(010) orthorhombic Pt2GeSi surface (space group Pmc2_1), 6.0 Å slab / DFT-PBEsol / density of states within about 0.2 eV of the Fermi energy: 0.538 states/eV per atom
(100) monoclinic YSc2In2N5 surface (space group C2/m), 9.4 Å slab / DFT-PBE / electron work function: 4.79 eV
(010) marcasite-type ruthenium ditelluride surface (space group Pnnm), 6.4 Å slab / DFT-PBE (remark: doubtful: it includes the strain energy of another functional's geometry) / specific surface energy: 0.90 J/m^2
trigonal In5AlN6 (space group P3m1), oxygen-for-nitrogen substitution (O_N) (site 4 of 6), 1 out of 24 / MACE-MPA-0 (machine-learned potential) / substitution energy: -2.75 eV
Zn2SnGeO6 (space group R3) / HSE06@PBE / calculated max. energy gap near E_F: 2.867 eV / calculated energy separation between the highest filled and lowest empty states: 2.867 eV
trigonal GaB2As3 (space group P3m1), carbon-for-boron substitution (C_B) (site 1 of 2), 1 out of 8 / PBE0 (remark: doubtful) / total spin magnetic moment of the cell: 0.500 μB / largest atomic spin magnetic moment: 0.108 μB
2H-NbS2 (space group P63/mmc), sheet, 4 layers / PBE+SOC / calculated band gap: 0.00 eV; vs measured: bulk NbS2 (P63/mmc): band gap = 0 eV (a metal, no gap)
monoclinic LiNaAg2O2 (space group C2/c), lead-for-lithium substitution (Pb_Li), 1 out of 4 / PBE+rVV10L (remark: doubtful: it includes the strain energy of another functional's geometry) / substitution energy: 2.50 eV
cubic Hf3ZrN4 (space group Pm-3m) / DFT-PBEsol / density of states within about 0.4 eV of the Fermi energy: 0.296 states/eV per atom
(110) tetragonal RbNaF2 surface (space group P4/mmm), 10.6 Å slab / DFT-r2SCAN / calculated minimum direct band gap: 5.312 eV
(11-20) C40 tungsten disilicide surface, 9.9 Å slab / HSEsol / electron work function: 4.77 eV; vs measured: WSi2 (I4/mmm): work function = 4.62 eV
trigonal TiSn2NbS8 (space group P3m1), arsenic-for-sulfur substitution (As_S) (site 2 of 8), 12.5% As substitution / PBE+D3(BJ) / cell parameter a: 3.522 Å / lattice parameter c: 22.57 Å / ⟨d⟩ from the doped site to its 3 NNs: 2.632 Å / relative change in volume per atom: -0.748 %
cubic TaV4Mo (space group F-43m), neutral vacant tantalum site (Va_Ta), 24-site supercell / DFT-PBEsol / density of states within about 0.4 eV of the Fermi energy: 1.085 states/eV per atom
Sn2Si2S2Te3Se3, two-dimensional (2D) nanosheet / PET-OMat-S (machine-learned potential) / formation energy per atom: -0.20 eV per atom
(010) orthorhombic BaAl2Si2 surface (space group Pnma), 8.5 Å slab / WC (remark: doubtful: it includes the strain energy of another functional's geometry) / specific surface energy: 0.94 J/m^2
monoclinic WSnTe3Se (space group C2/m) / DFT-r2SCAN / D_calc: 6.689 g/cm3 / mean NN distance: 2.698 Å / cell parameter a: 14.44 Å / unit-cell parameter b: 7.242 Å / lattice parameter c: 8.983 Å / interaxial angle β in the conventional cell: 126.1 °